Computed values

rhombohedral Sb4Te3 in R3m
functional: rev-vdW-DF2
cell volume per atom: 33.1 Å^3/atom
experimental value: Sb4Te3 (R-3m): volume = 31.50 Å³/atom (293 K, diffraction)

orthorhombic NiMnO2 in Pmmn
functional: r2SCAN+U
maximum local moment m_max: 4.18 μB
spontaneous magnetization: 0.00 T
magnetic energy difference ΔE = E_other − E_FM (lowest-energy other order): -90 meV per magnetic atom

Na2Ti2O5 in C2/m
functional: r²SCAN
mass per unit volume: 3.03 g/cm³
formation energy ΔE_cp relative to the most competing phases: 56 meV atom⁻¹
cohesive energy (E_coh): 5.72 eV/atom
experimental value: Na2Ti2O5 (orthorhombic): density = 3.42 g/cm³

monoclinic NaI2O4F3 in C2/m
functional: HSE06
static ε_r: 15.6

RbCu2P in R-3m
functional: r²SCAN
mass per unit volume: 4.64 g/cm³
formation energy ΔE_cp relative to the most competing phases: 108 meV atom⁻¹
cohesive energy (E_coh): 3.18 eV/atom
N(E_F): 0.15 per eV per atom

RaHfS3 in P63/mmc
functional: r2SCAN+rVV10
lowest zone-centre optical mode frequency: 26 1/cm
maximum phonon frequency ω_max at Γ (with NAC): 377 1/cm
average frequency of the IR-active modes: 62 1/cm

rhombohedral Sr2AlSbO6 in R-3
functional: r²SCAN
mass per unit volume: 5.94 g/cm³
formation energy ΔE_cp relative to the most competing phases: -28 meV atom⁻¹
cohesive energy (E_coh): 5.46 eV/atom

NaMgSb in F-43m
functional: a fit to the RPA's screening (on r2SCAN's bands)
range-separation parameter μ: 1.05 Å⁻¹

tetragonal ThRh2B2 in I4/mmm
functional: r²SCAN
phonon-limited resistivity at room temperature along the most conductive direction (r2SCAN): 7.44 micro-ohm cm
maximum-to-minimum directional resistivity ratio from the r²SCAN functional: 3.36
r2SCAN electron-phonon resistivity at 77 K in the Ziman approximation: 2.12 micro-ohm cm
r2SCAN relative temperature coefficient of the electron-phonon resistivity, d(ln ρ)/dT, at room temperature: 0.393 % per K
Drude mean free time of electrons at room temperature from the r2SCAN functional: 16.4 fs
plasma energy ħω_p (r2SCAN): 4.62 eV

tetragonal BaMn2As2 in I4/mmm
functional: r2SCAN+rVV10, averaged at 300 K
direction-averaged hole mass: 0.91 mₑ

RaBe2Cl6 in P1
functional: time-dependent LDA
position of the main maximum of −Im(1/ε) in TD-DFT: 22.9 eV

post-perovskite NaIrO3
functional: PBEsol
mass per unit volume: 7.80 g/cm³
N(E_F): 0.50 per eV per atom

orthorhombic ZrReBe in Pnma
functional: PBEsol
total magnetic moment per atom: 0.00 μ_B/atom

orthorhombic MgZnSi2O6 in Pbca
functional: r2SCAN+rVV10
mass per unit volume: 3.79 g/cm³
formation energy ΔE_cp relative to the most competing phases: -1 meV atom⁻¹
cohesive energy (E_coh): 5.84 eV/atom

monoclinic Cs4Te2Se3S in Pc
functional: r2SCAN+rVV10
ΔE_f: -1.04 eV/atom

tetragonal Ta2Fe4ZnGe in P4/mmm
functional: r2SCAN+rVV10
total magnetic moment per atom: 0.00 μ_B/atom

triclinic BaZnAlI7 in P1
functional: HSE06
calculated energy band gap: 3.98 eV

tetragonal Li8Ca3MgF16 in P4mm
functional: r2SCAN, harmonic
ratio of the frequencies just above and just below the lowest phonon gap in r2SCAN (1 for a gapless spectrum): 1
phonon cutoff frequency from r2SCAN: 656 1/cm
lowest Γ-point optical phonon frequency (r2SCAN, negative if imaginary): 32 1/cm

rhombohedral Ca4ZrTi3O12 in R3
functional: r²SCAN
cell volume per atom: 11.8 Å^3/atom

MgSn2F6 in Fm-3m
functional: r2SCAN+rVV10
ΔE_f: -2.67 eV/atom

rhombohedral CdSnTeO6 in R3
functional: r²SCAN
electron effective mass m*: 0.31 mₑ

orthorhombic ZnBe2I4Br2 in Ibam
functional: rev-vdW-DF2
ΔE_f: -0.69 eV/atom

YScO3 in Pnma
functional: r²SCAN
mass per unit volume: 4.93 g/cm³
formation energy ΔE_cp relative to the most competing phases: 15 meV atom⁻¹
cohesive energy (E_coh): 7.19 eV/atom
experimental value: density = 4.931 g/cm³ (perovskite, from unit-cell volume)

cubic CaB6 in Pm-3m
functional: HSE06
calculated smallest direct gap: 0.41 eV
mass per unit volume: 2.47 g/cm³
formation energy ΔE_cp relative to the most competing phases: -145 meV atom⁻¹
experimental value: band gap = 1.15 eV (cubic hexaboride, single crystal, ARPES combined with RIXS and x-ray absorption), density = 2.43 g/cm³ (288 K)

β-MnS in F-43m
functional: r2SCAN+rVV10
electron effective mass m*: 1.12 mₑ

orthorhombic Ni3Si6As2P7 in Imm2
functional: PBEsol, Reuss's bound at 300 K
Reuss-averaged bulk modulus at room temperature (PBEsol): 105.5 GPa

rhombohedral Tl2Pb(SeO4)2 in R-3m
functional: r²SCAN
ε_∞: 4.01

orthorhombic SnSe in Pmn21
functional: HSE06
calculated smallest direct gap: 1.49 eV
experimental value: SnSe (orthorhombic, Pnma): smallest direct gap = 1.2 eV (300 K)

tetragonal Li2Hg2Al in I4mm, wavelength: 350, thickness: 10
functional: PBEsol, from the optical spectrum
free-carrier plasma frequency ω_p: 6.83 eV

Na2BaO in P4/nmm
functional: PBEsol
mass per unit volume: 2.93 g/cm³
N(E_F): 0.26 per eV per atom

cubic ZrHg3 in Pm-3m
functional: PBEsol with the coupling to phonons
Sommerfeld constant γ: 12.20 mJ/(mol K²)

tetragonal RbNaBaH4 in I4mm
functional: HSE06
calculated smallest direct gap: 4.36 eV